First-principles data

Ag₂AsS₃ in Imm2, No. 44, (100) biaxial strain, ε = -3%
functional: PET-OMat-S (machine-learned potential)
remark: without LO-TO splitting
highest Γ-point phonon frequency: 356 cm^-1

Zr₄GeSi in I422, No. 97
functional: DFT (r2SCAN)
remark: without LO-TO splitting
highest Γ-point phonon frequency: 322 cm^-1

GdSnS in P4/nmm
functional: DFT (r2SCAN)
remark: without LO-TO splitting
highest Γ-point phonon frequency: 336 cm^-1

Sn₃Si₇ in I4̄m2, No. 119, (001) biaxial strain, ε = -0.5%
functional: SevenNet-0 (machine-learned potential)
remark: without LO-TO splitting
highest Γ-point phonon frequency: 429 cm^-1

Pb₅SSe₃Te in R3m, No. 160
functional: DFT (r2SCAN)
remark: without LO-TO splitting
highest Γ-point phonon frequency: 202 cm^-1

stannite Cu2MnSnS4 in I-42m, +1% biaxial strain in the (110) plane
functional: DFT (r2SCAN)
remark: without LO-TO splitting
highest Γ-point phonon frequency: 337 cm^-1

MgCd3SeTe3 in P3m1, -1.5% uniaxial strain along [11-20]
functional: hybrid DFT (HSE06)
remark: without LO-TO splitting
highest Γ-point phonon frequency: 266 cm^-1

hexagonal InGaO3 in P63/mmc
functional: DFT-PBEsol
remark: without LO-TO splitting
highest Γ-point phonon frequency: 650 cm^-1

HfTiSi₂S₈ in I4̄m2, No. 119, uniaxially strained by -2.25% along [100], zero transverse strain
functional: DFT-PBEsol
remark: without LO-TO splitting
highest Γ-point phonon frequency: 615 cm^-1

monocalcium aluminate (CaAl₂O₄) in P2₁/m, No. 11, (001) biaxial strain, ε = -1.6%
functional: DFT (r2SCAN)
remark: without LO-TO splitting
highest Γ-point phonon frequency: 806 cm^-1

HgAl₄As₄Se in R3m, No. 160, lattice fixed to that of HgGa₄As₄Se
functional: DFT (r2SCAN)
remark: without LO-TO splitting
highest Γ-point phonon frequency: 395 cm^-1

BaHfBi₂ in R3̄m, No. 166
functional: rev-vdW-DF2
remark: without LO-TO splitting
highest Γ-point phonon frequency: 118 cm^-1

2H-tungsten diselenide
functional: r2SCAN+D3(BJ)
remark: without LO-TO splitting
highest Γ-point phonon frequency: 311 cm^-1
measured: highest zone-centre phonon = 310 cm⁻¹ (resonant Raman scattering)

Pt₂Cu₂Al in I4/mmm, No. 139
functional: DFT (r2SCAN)
remark: without LO-TO splitting
highest Γ-point phonon frequency: 355 cm^-1

manganese (Mn) in R3̄m, No. 166
functional: CHGNet 0.3.0 (machine-learned potential)
remark: without LO-TO splitting
highest Γ-point phonon frequency: 216 cm^-1

PdCu2 in C2/m, +1.2% uniaxial strain along [100]
functional: MACE-MPA-0 (machine-learned potential)
remark: without LO-TO splitting
highest Γ-point phonon frequency: 220 cm^-1